Simulation summary

When CdZn2O3 (cadmium zinc oxide) (Cmc2_1) ((001) biaxial strain, ε = +1%) is calculated with DFT-PBE, the calculated lowest direct bandgap is 0.240 eV.

We ran DFT-PBE on intermetallic MnNi3 (P4/mmm) (ε_[001] = -0.8%, uniaxial) and found that its ⟨ε⊥⟩ is 0.310 %.

We ran DFT-PBEsol on Ba2SrTi3O9 (barium strontium titanium oxide) (P-3m1) and found that its volume is 12.5 Å³ per atom.

We ran DFT (LDA) on VHI (P63/mmc) (at 2 GPa) and found that its magnetic moment per atom is 1.00 μB per atom.

We ran DFT-PBEsol on NiCoSi2 (nickel cobalt silicide) (P4/mmm) and found that its N(E) within ~0.2 eV of EF is 0.530 states/eV per atom, its average Fermi velocity is 4.141 10⁵ m/s, its free-carrier plasma energy averaged over all directions is 5.392 eV, its basal-plane Drude plasma energy ħω_p is 5.550 eV, its ωp ∥ c is 5.061 eV and its ⟨ρλ⟩ (orientational average) is 8.824 10⁻¹⁶ Ω m².

We ran DFT-PBE on HfTaC2 (R-3m) and found that its N(E) within ~0.2 eV of EF is 0.235 states/eV per atom.

When intermetallic GdNiAg12 (Fm-3c) is calculated with PBE+U, the maximum spin magnetic moment on a single atom is 7.000 μ_B.

We ran PBE+D3(BJ) on alpha-lithium aluminium oxide (R-3m) ((0001) biaxial strain, ε = +1%) and found that its volume is 8.1 Å³ per atom. In the lab, unstrained LiAlO2 (P41212) shows a volume of 10.43 Å³/atom (345 K, diffraction).

We ran MACE-MPA-0 (machine-learned potential) on B2 RuTi (Pm-3m) and found that its longitudinal sound velocity vl (polycrystalline) is 6.581 km/s, its speed of sound (shear waves, polycrystal) is 3.465 km/s and its ΘD (elastic) is 472.3 K.

We ran PET-OMat-S (machine-learned potential) on Ta2Nb2WC5 (Imm2) and found that its softest optical mode frequency at q = 0 (negative if unstable) is 52.40 cm^-1.

We ran DFT-PBEsol on scandium (Im-3m) and found that its volume is 23.9 Å³ per atom. Experiment gives Sc (P63/mmc) a volume of 24.81 Å³/atom (diffraction).

We ran SevenNet-l3i5 (machine-learned potential) on α-chromium sesquioxide and found that its volume is 10.3 Å³ per atom. In experiments on it, the volume is 9.64 Å³/atom (298 K, diffraction).

We ran DFT-PBEsol on Ge5SiN8 (Pm) and found that its volume is 12.0 Å³ per atom.

We ran DFT-PBE on ZrHfIn4Si2O14 (Cm) and found that its heat of formation is -2.32 eV atom⁻¹.

We ran PET-MAD-S 1.6 (machine-learned potential) on CdZnO2 (cadmium zinc oxide) (R3m) and found that its volume is 13.9 Å³ per atom.

We ran rVV10 on intermetallic NaPdGa8 (C2/m) (remark: doubtful) and found that its N(E) within ~0.2 eV of EF is 0.301 states/eV per atom.

When cubic nickelous oxide ((110) biaxial strain, ε = -1.6%) is calculated with DFT-r2SCAN (remark: not the ground state), the maximum spin magnetic moment on a single atom is 1.694 μ_B. As measured, unstrained NiO (Fm-3m) has an ordered moment of 2 μB (for Ni, bulk).

When a 2D sheet of molybdenum(IV) telluride is calculated with DFT-PBEsol, the ionization energy is 4.89 eV.

We ran DFT-PBEsol on InSb (P4/mmm) and found that its N(E) within ~0.2 eV of EF is 0.523 states/eV per atom and its average Fermi velocity is 9.350 10⁵ m/s.

We ran DFT-PBEsol on intermetallic KHg (P-1) ((001) biaxial strain, ε = +3%) and found that its largest K–ligand distance in the first coordination shell is 4.356 Å and its strain perpendicular to the (001) plane is -2.285 %.

When Ta6AlSiC4 (P-6m2) is calculated with optB88-vdW, the heat of formation is -0.64 eV atom⁻¹.

When BaPbZr2O6 (barium lead zirconium oxide) (Amm2) is calculated with DFT-r2SCAN (remark: doubtful), the smallest first-neighbour distance of lead is 2.357 Å and the largest Pb–ligand distance in the first coordination shell is 2.357 Å.

When Ba4InNbO8 (barium indium niobium oxide) (C2/m) (under 3 GPa) is calculated with GLLB-SC (remark: doubtful), the average electron effective mass is 2.05 mₑ.

When Ca3Mn4BiO12 (calcium manganese bismuth oxide) (Pm) is calculated with DFT-r2SCAN, the maximum spin magnetic moment on a single atom is 3.190 μ_B.